Simulation summary

According to HSE06, tetragonal Hg2MgBaO4 (space group #140) has a calculated least direct gap of 3.45 eV.
According to HSE06, monoclinic TaAgCs2S4 (space group #5) has a calculated least direct gap of 3.51 eV.
According to HSE06, orthorhombic GaLu3O6 (space group #36) has a calculated least direct gap of 5.21 eV and a density of 9.09 g/cm³.
At the PBE level, monoclinic RhMnY2O6 (space group #14) shows a calculated least direct gap of 0.20 eV.
According to HSE06, hexagonal BaTiS3 (barium titanium sulfide) (space group #194) has a calculated least direct gap of 0.32 eV. In the lab, BaTiS3 (quasi-1D hexagonal, P63cm) shows a band gap of 0.28 eV (optical absorption).
According to r²SCAN+rVV10, tetragonal Hg3O (space group #138) has a calculated least direct gap of 0.35 eV.
According to HSE06, MoIBr2 (space group Cmcm) has a calculated least direct gap of 2.95 eV and a density of 4.02 g/cm³.
At the HSE06 level, trigonal Si2O3Cl2 (space group #150) shows a calculated least direct gap of 7.38 eV.
At the HSE06 level, tetragonal BaFe2As2 (Ba122) (space group #139) shows a calculated least direct gap of 0.53 eV.
According to HSE06, monoclinic Cs4GeSi3 (space group #9) has a calculated least direct gap of 2.04 eV.
According to PBE, rhombohedral PbIBr (lead bromide iodide) (space group #148) has a calculated least direct gap of 2.77 eV.
At the PBE level, trigonal Cu2Cs10Te2Se5 (space group #164) shows a calculated least direct gap of 1.44 eV.